DFT results

## CaRu2Sb2 [I4/mmm]
DFT (PBEsol) results
lowest optical phonon at the zone centre (negative if imaginary): 100.8 cm⁻¹
resistivity from phonons at 300 K (in the basal plane): 32.07 μΩ cm
resistivity from phonons at 300 K (along c): 16.45 μΩ cm
electron-phonon coupling constant λ: 0.260
electrons' mean free path at 300 K: 9.063 nm

## Ni$_{5}$Pt$_{3}$Al$_{2}$ [Pm]
PET-OMat-S (machine-learned potential) results
bulk modulus: 196 GPa

## ordered In$_{0.8}$Ga$_{0.2}$P [I$\bar{4}$]
DFT-LDA results
lowest optical phonon at the zone centre (negative if imaginary): 77.62 cm⁻¹

## TiWCrC$_{3}$ [P3m1]
r2SCAN+rVV10 results
density of states within about 0.2 eV of the Fermi level: 0.276 states/eV per atom
spin polarisation near the Fermi level: 15.80 %
largest spin moment on one atom: 2.179 μB

## NbVS$_{5}$ [P2$_{1}$/m]
PET-MAD-S 1.6+D3(BJ) (machine-learned potential) results
shear modulus (Hill average): 20.42 GPa
Young's modulus (Hill average): 50.88 GPa
highest zone-centre vibration of the computed cell: 510.0 cm⁻¹
Poisson's ratio (Hill average): 0.246

## triclinic CaGe$_{2}$O$_{5}$, (100) plane strained biaxially by +1%
PET-OMat-S (machine-learned potential) results
volume: 12 Å³/atom
experiment: unstrained CaGe2O5 (P-1): volume = 11.35 Å³/atom (diffraction)

## ordered Zn$_{0.2}$Cd$_{0.8}$S$_{0.4}$Se$_{0.6}$ [R3m], +2% (0001) biaxial strain, out-of-plane dimension fixed
r2SCAN+rVV10 results
energy relative to the unstrained cell: 7.907 meV/atom
mean in-plane stress, positive in tension: 2.353 GPa

## CaMgSe$_{2}$ [R$\bar{3}$m]
DFT (PBEsol) results
static dielectric constant: 14